Ga8Rh4Sc3 (Fm-3m, cubic) / DFT-r2SCAN / number of 4p electrons per gallium atom in filled states 2.1 / band center ε_4p − EF of occupied Ga states -3.59 eV
Bi2La4Te (I-42d, tetragonal) / r2SCAN+rVV10 / elastic tensor component C11 113 GPa / elastic tensor component C12 35.3 GPa / elastic tensor component C13 28.2 GPa / elastic tensor component C33 105 GPa / elastic tensor component C44 21.5 GPa / elastic tensor component C66 23.3 GPa
LiTb2CuO2Se2 (P-4m2) / r2SCAN shifted to the HSE06 gap (remark: 4f levels left out) / energy at which direct absorption first reaches 1 per micrometre 3.00 eV / calculated absorption onset energy minus bandgap 0.06 eV / energy at which direct absorption first reaches 10 per micrometre 3.91 eV / coefficient of direct absorption for 589 nm light 0.00 per μm / photovoltaic efficiency limit of a 0.5 μm film from direct optical transitions 4.5 %
C6H6CeNO8S (P-1, triclinic) / r2SCAN+rVV10 / band-gap shift per unit pressure -76.0 meV/GPa / calculated change in band gap per unit volumetric strain 2.86 eV / bulk modulus of elasticity 37.7 GPa
Na4Zn2GeSi (Amm2) / DFT-r2SCAN / plasma frequency ωp 0.69 eV / root mean square (RMS) electron velocity on the Fermi surface 2.67 ×10⁵ m/s / interconnect figure of merit ρλ 291 ×10⁻¹⁶ Ω m² / ħω_p,min 0.43 eV / ωp,max 0.91 eV / figure of merit ρλ along the optimal transport axis 179 ×10⁻¹⁶ Ω m²
Cl5K2RbZn (I4/mcm, tetragonal) / r2SCAN+rVV10 / average QTAIM atomic volume of Rb 27.7 Å³ / average QTAIM atomic volume of K 20.3 Å³ / average QTAIM atomic volume of Zn 12.2 Å³ / average QTAIM atomic volume of Cl 32.9 Å³
Ga2Pd9Sc (P4/mmm, tetragonal) / DFT-r2SCAN / shear modulus 49.9 GPa / modulus of elasticity 136 GPa / Poisson's coefficient ν 0.37 / theoretical density 10.5 g cm⁻³ / bulk modulus of elasticity 170 GPa / universal anisotropy factor AU 1.7
F8In2Ti (C2/m, monoclinic) / DFT-HSE06 / calculated VBM–CBM gap 3.0 eV
PbO (Fmm2) / r2SCAN+rVV10 shifted to the HSE06 gap / index of refraction for a-polarized light (589 nm) 2.65 / RI at 589 nm (along b) 2.41 / real part of the refractive index for E ∥ c at 589 nm 2.59; vs expt.: PbO (P4/nmm): refractive index 2.535 (at 671 nm, along c); PbO (litharge, tetragonal): refractive index 2.665 (at 671 nm, in the basal plane, lithium light)
Al6Ga2Ni (P-62m, hexagonal) / DFT-r2SCAN / principal component of the electric field gradient at the nickel site 1.14 ×10²¹ V/m² / ηQ(Ni) 0.00 / abs(CQ) for Ni 4.45 MHz / highest zero-field quadrupole resonance frequency of the Ni nuclei 2.23 MHz / principal component of the electric field gradient at the gallium site 5.63 ×10²¹ V/m² / ηQ(Ga) 0.00
AsGeMo (C2/m, monoclinic) / DFT-r2SCAN / density of states at the Fermi level 0.11 per eV per atom
AuGeSb2 (I-42d, tetragonal) / r2SCAN+rVV10 / distance between the nearest gold and antimony atoms 2.65 Å / distance between the nearest germanium and antimony atoms 2.67 Å
C11H12N2O9 (P-1, triclinic) / DFT-HSE06 / calculated VBM–CBM gap 3.4 eV
ordered Zr0.5Ti0.5Ga (P4/mmm, tetragonal) / DFT-r2SCAN / elastic tensor component C11 173 GPa / elastic tensor component C12 82.4 GPa / elastic tensor component C13 79.0 GPa / elastic tensor component C33 189 GPa / elastic tensor component C44 101 GPa / elastic tensor component C66 69.7 GPa
4H-NbSe2 (P-6m2) / r2SCAN+rVV10 / d ln M/d ln V 0.83 / bulk modulus of elasticity 34.7 GPa; vs expt.: NbSe2 (P63/mmc): bulk modulus 41 GPa
C16H11AgF2N3O2P (P-1) / DFT-r2SCAN / non-SOC r2SCAN band gap 1.56 eV